First-principles data

Crystal & Space group & System & Method & Remark & Result & measured \\
\hline
CdPb$_{4}$S$_{3}$Se$_{2}$ & R3m, No. 160 & (11$\bar{2}$0) facet, 6.2 Å slab & LDA & doubtful: the cell's symmetry or starting geometry may have kept it from a lower structure & ionization potential (IP) 4.91 eV & - \\
Zr6AuGa & Pm-3 & Al substituting for Ga, 1 in 4 & MACE-MPA-0 (machine-learned potential) & - & substitutional energy 0.21 eV & - \\
FeCo$_{5}$Al$_{6}$ intermetallic & Cmmm, No. 65 & (010) facet, 12.0 Å slab & HISS & - & density of electronic states g(E) within roughly 0.2 eV on either side of the Fermi level 0.210 states/eV per atom & - \\
Sn$_{2}$HfSiO$_{8}$ & Immm, No. 71 & - & TASK & - & electron band mass 0.36 m_0 & - \\
Sc$_{2}$SiSe & R$\bar{3}$m, No. 166 & (10$\bar{1}$0) facet, 10.9 Å slab & HSE12s & - & density of electronic states g(E) within roughly 0.2 eV on either side of the Fermi level 0.399 states/eV per atom & - \\
Ni2Cu2Al2In & Amm2 & - & r2SCAN & - & density of electronic states g(E) within roughly 0.4 eV on either side of the Fermi level 0.352 states/eV per atom; enthalpy of mixing ΔH$_{mix}$ from the I4mm end members Ni$_{2}$Cu$_{2}$Al$_{3}$ and Ni$_{2}$Cu$_{2}$In$_{3}$ 46.39 meV per atom & - \\
NbAsTe & C2/m, No. 12 & - & HSE06 & - & calculated E$_{gap}$ 0.00 eV & - \\
L12 Co$_{3}$V & - & cadmium dopant on a cobalt site, site fraction 1/24 & r2SCAN+SOC & - & density of electronic states g(E) within roughly 0.4 eV on either side of the Fermi level 0.820 states/eV per atom & - \\
tantalum vanadium nitride TaV$_{5}$N$_{10}$ & Cm, No. 8 & - & MACE-MPA-0 (machine-learned potential) & doubtful: the cell and its end members may not have kept one structure & enthalpy of mixing ΔH$_{mix}$ from the Cmcm end members Ta$_{3}$N$_{5}$ and V$_{3}$N$_{5}$ 19.84 meV per atom & - \\
CaTi$_{2}$Ga$_{4}$ intermetallic & I4/mmm, No. 139 & - & r2SCAN & - & heat of formation -0.49 eV per atom & - \\
francium lutetium selenide FrLuSe$_{2}$ & R$\bar{3}$m, No. 166 & (11$\bar{2}$0) facet, 8.2 Å slab & r2SCAN & - & E$_{vac}$ − E$_{CBM}$ 1.87 eV & - \\
Co$_{4}$Ru$_{4}$Si$_{3}$Ge & Pm, No. 6 & - & r2SCAN & - & density of electronic states g(E) within roughly 0.4 eV on either side of the Fermi level 0.709 states/eV per atom; electron spin polarization in an energy window around E$_{F}$ -24.29 %; largest local spin magnetic moment μ$_{spin}$ 1.495 μB & - \\
barium copper tungsten oxide Ba$_{2}$CuWO$_{6}$ & I4/mmm, No. 139 & neutral fluorine at an interstitial site, 30 atoms/cell & PBEsol+U & - & net spin magnetisation per cell 2 μB; largest local spin magnetic moment μ$_{spin}$ 0.557 μB & - \\
3C-AlN & - & hafnium dopant on an aluminum site, 3.7% Hf substitution & HSE06 & doubtful & net spin magnetisation per cell 0.250 μB; largest local spin magnetic moment μ$_{spin}$ 0.052 μB & - \\
Fe$_{2}$YLaCGe$_{2}$ & Cm, No. 8 & (010) facet, 4.0 Å slab & r2SCAN & - & surface energy per unit area 1.75 J/m^2 & - \\
yttrium oxide Y$_{2}$O$_{3}$ & C2/m, No. 12 & - & PBEsol & - & V/N 13.3 Å³/atom & Y2O3 (Ia-3): volume 14.87 Å³/atom (diffraction) \\
barium manganese tungsten oxide BaMnWO$_{6}$ & P312, No. 149 & - & PBEsol & - & V/N 14.2 Å³/atom & - \\
ruthenium indium iodide RuInI$_{6}$ & C2, No. 5 & free-standing 2D crystal, 1L nanosheet & HSE06+D3(BJ) & - & calculated E$_{gap}$ 1.29 eV & - \\
Sn3Si3C4Ge2 & Cm & neutral Sn vacancy (next to 4 C), 36-atom cell & PBEsol & doubtful: the cell isn't fully relaxed & density of electronic states g(E) within roughly 0.4 eV on either side of the Fermi level 0.230 states/eV per atom & - \\
ScTi$_{2}$Al$_{4}$ intermetallic & I4/mmm, No. 139 & neutral antisite titanium on the scandium sublattice, 28 atoms/cell & r2SCAN & - & mean outward relaxation of the nearest neighbours around the defect -0.066 Å; maximum change in position of a host atom 0.066 Å & - \\
WRh$_{2}$Co intermetallic & Amm2, No. 38 & aluminum dopant on a cobalt site, site fraction 1/8 & PBEsol+DMFT & - & max. long-lived d moment (PM state) 0.341 μB; largest instantaneous d-shell moment m$_{inst}$ 1.513 μB & - \\
magnesium scandium manganese oxide MgSc$_{2}$MnO$_{6}$ & R$\bar{3}$, No. 148 & (11$\bar{2}$0) facet, 10.5 Å slab & PBEsol & - & E$_{vac}$ − E$_{CBM}$ 4.28 eV & - \\
TaMo2CrN2 & P4mm & Nb substituting for Ta, 1 in 4 & HSE06 & doubtful: the k-mesh, or the interpolation on it, may be too coarse & net spin magnetisation per cell 6.475 μB & - \\
magnesium zinc fluoride MgZn$_{2}$F$_{6}$ & P$\bar{3}$1m, No. 162 & (10$\bar{1}$0) facet, 8.8 Å slab & HSE06 & - & calculated E$_{gap}$ 6.69 eV & - \\
Mn2Ni4Au2N & I4/mmm & - & SevenNet-l3i5 (machine-learned potential) & not the ground state & V/N 12.6 Å³/atom & - \\
zirconium sulfide Zr$_{5}$S$_{8}$ & R$\bar{3}$m, No. 166 & - & GFN1-xTB (tight binding) & - & density of electronic states g(E) within roughly 0.4 eV on either side of the Fermi level 2.060 states/eV per atom & - \\
Zn$_{2}$HgS$_{2}$Se & R3m, No. 160 & - & LDA & - & calculated HOMO-LUMO gap 0.000 eV & - \\
CoNiAl intermetallic & I4$_{1}$md, No. 109 & - & MACE-MPA-0 (machine-learned potential) & - & G$_{H}$ 60.05 GPa; aggregate Young's modulus Y (VRH) 159.6 GPa; C$_{11}$ 187.1 GPa; C$_{12}$ 139.2 GPa; C$_{13}$ 137.5 GPa; C$_{33}$ 195.5 GPa & - \\
tetragonal NaAg$_{2}$AsO$_{4}$ & I-42m & - & PBEsol & - & heat of formation -0.96 eV per atom & - \\
MgAu$_{8}$Ga$_{2}$ intermetallic & P$\bar{1}$, No. 2 & neutral vacant gold site (site 1 of 4), 33-atom supercell, referenced to the pure elements & HSE06 & doubtful: it includes the strain energy of another functional's geometry & formation energy 0.40 eV & - \\
Cu3Au-type Ni$_{3}$Mn & - & beryllium dopant on a manganese site, site fraction 1/8 & r2SCAN & - & a 3.530 Å; mean distance between the dopant and its 12 nearest neighbours 2.447 Å; ΔV$_{atom}$/V$_{atom}$ -1.569 % & - \\
zirconium sulfide ZrS$_{3}$ & P2$_{1}$/m, No. 11 & - & rev-vdW-DF2 & - & reciprocal of the direction-averaged inverse hole effective mass 0.680 m_0; G$_{H}$ 24.69 GPa; aggregate Young's modulus Y (VRH) 61.87 GPa; isotropic Poisson ratio (VRH) 0.253 & hole mass 0.49 m_e (along a, nano-ARPES) \\